First-principles data

cubic SrAlF6 [Fm-3m], at the lattice parameters of CaAlF6 / HSEsol (remark: without LO-TO splitting) / ω_max(Γ) 709 cm^-1
tetragonal LaCuO [P4/nmm] / r²SCAN+D4 / heat of formation -1.89 eV atom⁻¹
Al3Ga [Pm-3m] / DFT-LDA (remark: without LO-TO splitting) / ω_max(Γ) 296 cm^-1
orthorhombic FeCo2NiB2 [Fmm2] / DFT (r2SCAN) / net magnetization 0.94 μB/atom
tetragonal Sr2Cd2SiGe [P4mm] / mBEEF / heat of formation -0.40 eV atom⁻¹
tetragonal GaB2N2P [I-4m2], (110)-plane biaxial strain: -1.5%, cell clamped out of plane / TASK / computed energy gap 1.29 eV
ZrNi6Al [P4/mmm] / r²SCAN-L (remark: doubtful: it includes the strain energy of another functional's geometry) / heat of formation -0.43 eV atom⁻¹
monoclinic MgSbO2F [P21/m], under uniaxial strain of +2% in the [001] direction / r²SCAN+rVV10+SOC / strain energy Es 1.431 meV per atom / uniaxial normal stress (compression negative) 1.752 GPa
monoclinic Ra2YBiO6 [C2/m] / DFT (PBEsol) (remark: doubtful) / me* 0.37 m_0
rhombohedral Pb3HgSe2Te2 [R-3m] / r²SCAN+rVV10 / heat of formation -0.42 eV atom⁻¹
Rh3Zn2In [P4/mmm] / DFT-LDA (remark: doubtful: it includes the strain energy of another functional's geometry) / heat of formation -0.44 eV atom⁻¹
orthorhombic Cs2PdH3Cl [Amm2] / hybrid DFT (HSE06) / crystallographic density Dx 3.687 g/cm3 / average nearest-neighbor distance 2.168 Å / lattice parameter along the a axis 4.435 Å / b-axis length 9.855 Å / length of lattice vector c 8.464 Å / average distance from the H site to its first coordination shell 1.617 Å
tetragonal BaCoNiSb2 [I-4m2] / hybrid DFT (HSE06) (remark: doubtful: it relaxed to a cell whose proportions differ from the given one's by over 8%) / atomic volume 23.2 A^3/atom
monoclinic Cs2CdZn2O4 [C2/m] / DFT (PBEsol) / me* 0.32 m_0
tetragonal RuWCN [I41md] / vdW-DF2 / heat of formation 0.34 eV atom⁻¹
orthorhombic Al4P2AsSb [Amm2], +1.5% isotropic strain within the (001) plane / GFN1-xTB (tight binding) / atomic volume 22.5 A^3/atom
WNi4 [I4/m], +2.4% uniaxial strain along [110], other dimensions held / DFT (PBEsol) / computed energy gap 0.00 eV
orthorhombic Sn6SSe3Te2 [Pmm2] / SevenNet-0 (machine-learned potential) / atomic volume 29.5 A^3/atom
monoclinic Cr2Ta2C3 [C2/m], +3% isotropic strain within the (010) plane / DFT (PBEsol) / computed energy gap 0.00 eV
rhombohedral Mg3CdTeS3 [R3m], under uniaxial strain of -0.5% in the [11-20] direction / DFT (PBEsol) / atomic volume 25.4 A^3/atom
rhombohedral Zr2PdAl3 [R-3m], under uniaxial strain of +1.5% in the [1-100] direction / DFT (PBEsol) / lowest ω_opt(Γ) (< 0 if imaginary) 111.9 cm^-1
wurtzite GaP, at 0.5 GPa / RS-DDH / computed minimum direct energy gap 2.105 eV [experiment: GaP (P63mc): band gap = 2.19 eV (nanostructure, film, 10 K, photoluminescence excitation)]
orthorhombic ZrTi3N2 [Imma], at 4 GPa / DFT (r2SCAN) / electronic DOS in a window of about ±0.4 eV centered on the Fermi energy 0.478 states/eV per atom
monoclinic TaNbMoSi6 [P2] / BEEF-vdW / electronic DOS in a window of about ±0.2 eV centered on the Fermi energy 0.317 states/eV per atom